Calculated properties

Calculations on In4NP2As in R3m, rhombohedral (at 8 GPa) with PBEsol yield an average volume per atom of 21 Å³/atom. Experimentally, unstrained SrTiO3 (Pm-3m) has a volume of 11.91 Å³/atom (diffraction). With rigid-ion Morse (force field), we obtain for SrTiO3 in R-3, rhombohedral (-1.5% biaxial strain in the (10-10) plane) an average volume per atom of 13 Å³/atom. With PET-OMAD-S (machine-learned potential), we obtain for Mg2CuAlSe4 in I-42m, tetragonal an average volume per atom of 24 Å³/atom. With PET-OMAD-S (machine-learned potential), we obtain for SrCaAuSb in F-43m an average volume per atom of 27 Å³/atom. With r2SCAN, we obtain for Ga2Al2AsBi3 in P3m1 an average volume per atom of 30 Å³/atom. Calculations on CoNiZn2 in I4/mmm, tetragonal with PBEsol yield an average volume per atom of 11 Å³/atom. With r2SCAN, we obtain for La6Al2O in Fm-3m, cubic (+1.5% uniaxial strain along [110]) an average volume per atom of 29 Å³/atom. Calculations on full-Heusler NbFe2Al in Fm-3m, cubic with vdW-DF yield an average volume per atom of 13 Å³/atom.